Computed values

SbIn (Pm-3m), on the lattice of RhIn by SevenNet-0 (machine-learned potential) (remark: without LO-TO splitting) -> ω_max(Γ) 119 cm⁻¹; vs experiment: unstrained SbIn (zincblende, F-43m): highest zone-centre phonon 179.6 cm⁻¹ (300 K, polarized micro-Raman)
Ti₄Mo₂CN (P3̄m1) by SevenNet-0 (machine-learned potential) (remark: doubtful: it relaxed to a cell whose proportions differ from the given one's by over 8%; without LO-TO splitting) -> ω_max(Γ) 570 cm⁻¹
KTaO3 (Pm-3m) by DFT-PBEsol (remark: without LO-TO splitting) -> ω_max(Γ) 532 cm⁻¹; vs experiment: highest zone-centre phonon 838 cm⁻¹ (cubic perovskite, 295 K, infrared reflectance)
fluorite-type cobalt disilicide, +1% uniaxial strain along [110] by PET-MAD-S 1.6 (machine-learned potential) (remark: without LO-TO splitting) -> ω_max(Γ) 314 cm⁻¹
KYS₂ (R3̄m) by DFT (LDA) (remark: without LO-TO splitting) -> ω_max(Γ) 276 cm⁻¹
NbVCN (P3m1) by DFT-r2SCAN (remark: without LO-TO splitting) -> ω_max(Γ) 689 cm⁻¹
YAu (Pm-3m), on the lattice of ScAu by DFT-PBEsol (remark: without LO-TO splitting) -> ω_max(Γ) 164 cm⁻¹
rocksalt lead telluride (Fm3̄m) by DFT-PBEsol (remark: without LO-TO splitting) -> ω_max(Γ) 45 cm⁻¹; vs experiment: highest zone-centre phonon 31.46 cm⁻¹ (rocksalt, 296 K, inelastic neutron scattering)
chalcopyrite copper gallium sulfide by DFT-PBEsol (remark: without LO-TO splitting) -> ω_max(Γ) 355 cm⁻¹; vs experiment: highest zone-centre phonon 372 cm⁻¹ (chalcopyrite, Raman spectroscopy)
B2 ScAu by DFT-PBEsol (remark: without LO-TO splitting) -> ω_max(Γ) 151 cm⁻¹
Ti₂Cd (I4/mmm), +1.6% biaxial strain in the (001) plane, other dimensions held by DFT-r2SCAN (remark: without LO-TO splitting) -> ω_max(Γ) 273 cm⁻¹
zincblende aluminum arsenide, -0.8% uniaxial strain along [001] by GFN1-xTB (tight binding) (remark: without LO-TO splitting) -> ω_max(Γ) 339 cm⁻¹; vs experiment: unstrained AlAs (zinc blende, F-43m): highest zone-centre phonon 363 cm⁻¹ (Raman)
hcp Sc (P63/mmc) by PET-OMAD-S (machine-learned potential) (remark: without LO-TO splitting) -> ω_max(Γ) 190 cm⁻¹; vs experiment: highest zone-centre phonon 230.5 cm⁻¹ (inelastic neutron scattering)
layered LiRhO₂ (R3̄m), +0.8% uniaxial strain along [11-20] by DFT-PBEsol (remark: without LO-TO splitting) -> ω_max(Γ) 506 cm⁻¹
δ′-LiAl3 (Pm-3m) by DFT-PBEsol (remark: without LO-TO splitting) -> ω_max(Γ) 369 cm⁻¹
GaAl3As4 (R3m) by DFT-PBEsol (remark: without LO-TO splitting) -> ω_max(Γ) 376 cm⁻¹
KInSe₂ (I4/mcm), on the lattice of TlInSe2 by DFT (LDA) (remark: without LO-TO splitting) -> ω_max(Γ) 238 cm⁻¹
ordered In₀.₅Ga₀.₂₅Al₀.₂₅N (P4̄2m) by PET-OMAD-S (machine-learned potential) (remark: without LO-TO splitting) -> ω_max(Γ) 641 cm⁻¹
PtCu₃ (Pm3̄m) by DFT-PBE (remark: without LO-TO splitting) -> ω_max(Γ) 222 cm⁻¹
scheelite-type SrMoO4 (I41/a) by DFT-PBEsol (remark: without LO-TO splitting) -> ω_max(Γ) 881 cm⁻¹; vs experiment: highest zone-centre phonon 887 cm⁻¹ (powder, Raman)
discandium carbide (Sc₂C) (P3̄m1), on the lattice of Ta2C by PET-OMAD-S (machine-learned potential) (remark: without LO-TO splitting) -> ω_max(Γ) 566 cm⁻¹
SrAl2Ga2 (P-3m1) by DFT-PBE (remark: without LO-TO splitting) -> ω_max(Γ) 244 cm⁻¹
Nowotny–Juza lithium zinc phosphide, -1% uniaxial strain along [001] by DFT-PBEsol (remark: without LO-TO splitting) -> ω_max(Γ) 393 cm⁻¹; vs experiment: unstrained LiZnP (F-43m): highest zone-centre phonon 363 cm⁻¹ (Raman scattering)
CsAu₃Te₂ (P3̄m1) by PET-OMat-S (machine-learned potential) (remark: without LO-TO splitting) -> ω_max(Γ) 192 cm⁻¹
HfTa₂C₃ (I4/mmm) by PET-OMAD-S (machine-learned potential) (remark: without LO-TO splitting) -> ω_max(Γ) 662 cm⁻¹
Nb₂MoCN₂ (P6̄m2) by MACE-MPA-0 (machine-learned potential) (remark: without LO-TO splitting) -> ω_max(Γ) 602 cm⁻¹
CaCdC₂O₆ (R3̄) by DFT-PBEsol (remark: without LO-TO splitting) -> ω_max(Γ) 1410 cm⁻¹
CrB-type nickel monoboride, +2% biaxial strain in the (001) plane by DFT-r2SCAN (remark: without LO-TO splitting) -> ω_max(Γ) 803 cm⁻¹
yttrium nickel borocarbide (YNi₂B₂C) (I4/mmm) by DFT-PBEsol (remark: without LO-TO splitting) -> ω_max(Γ) 1288 cm⁻¹
KNaTe (P4/nmm) by r²SCAN+D3(BJ) (remark: without LO-TO splitting) -> ω_max(Γ) 198 cm⁻¹
c-boron nitride, -4.5% biaxial strain in the (001) plane, other dimensions held by DFT-PBEsol (remark: without LO-TO splitting) -> ω_max(Γ) 1173 cm⁻¹; vs experiment: unstrained BN (zinc blende (cubic), F-43m): highest zone-centre phonon 1056 cm⁻¹ (Raman scattering)
NaCl-type hafnium carbide, +4.5% shear strain between [001] and [110] by DFT-PBEsol (remark: without LO-TO splitting) -> ω_max(Γ) 466 cm⁻¹